Calculated properties

NaLaTe2 in No. 164
functional: AM05
computed energy gap: 1.3 eV

Rb3GaF6 in No. 2
functional: HSE06
computed energy gap: 8.2 eV

MgCd2CuO4 in No. 160
functional: PBEsol+DMFT
computed energy gap: 1.6 eV

Sr3ZnMg3Si2 in No. 189, in the unit cell of Sr3ZnAl3Si2
functional: r²SCAN
computed energy gap: 0.0 eV

Sr5AsP7 in No. 8
functional: PBEsol
computed energy gap: 1.0 eV

Ag2In3Sn in No. 42
functional: r²SCAN
computed energy gap: 0.0 eV

BaAl2Sn3 in No. 191, in the unit cell of BaGa2Sn3
functional: r2SCAN+SOC
computed energy gap: 0.0 eV

Sr3MoO6 in No. 12
functional: DD-RSH-CAM
computed energy gap: 4.8 eV

AgTlSSe in No. 24
functional: CAM-B3LYP
computed energy gap: 2.4 eV

CN in No. 58, -1.5% (010) biaxial strain
functional: WC
computed energy gap: 4.0 eV

InAl4PAs4 in No. 160
functional: GW (G0W0 from r2SCAN)
computed energy gap: 1.3 eV

antifluorite Na2Se in Fm-3m
functional: LDA
computed energy gap: 2.0 eV

BaTiN2 in P4/nmm
functional: HSE06
computed energy gap: 1.8 eV

ZrIrNiSi2 in I-4m2
functional: PBEsol+SOC
computed energy gap: 0.0 eV

LaNi2P2 in No. 139, at 5 GPa
functional: HSE06
computed energy gap: 0.0 eV
experiment: LaNi2P2 (I4/mmm) at ambient pressure: band gap 0 eV (metallic, no gap)

KO (potassium peroxide) in No. 136
functional: HSE06
computed energy gap: 3.2 eV

MgZn3S4 in No. 160, in the unit cell of MgZn3Se4
functional: B1WC
computed energy gap: 2.6 eV
experiment: Zn0.75Mg0.25S (alloy, P63mc): band gap 3.95 eV (film, 300 K, optical transmission)

rock-salt aluminum nitride, -2.4% (001) biaxial strain
functional: mBEEF
computed energy gap: 5.6 eV
experiment: unstrained AlN (wurtzite, P63mc): band gap 5.9 eV (300 K)

BaSr5O6 in P-62m
functional: PBEsol
computed energy gap: 2.8 eV

Mg2SeTe in No. 122, +2.4% biaxial (001) strain at constant perpendicular cell length
functional: r²SCAN
computed energy gap: 2.8 eV

Y2AlInO6 in No. 8, -3% biaxial (100) strain at constant perpendicular cell length
functional: HSE06
computed energy gap: 4.7 eV

HfSi3O8 in No. 12
functional: DD-r2SCANH
computed energy gap: 6.5 eV

MgHgGe2As4 in No. 82
functional: LDA
computed energy gap: 0.0 eV

MgZnO2 in No. 166, strained +5.4% in shear between [0001] and [11-20]
functional: PBEsol
computed energy gap: 2.6 eV
experiment: Mg0.5Zn0.5O (alloy): band gap 4.5 eV (film)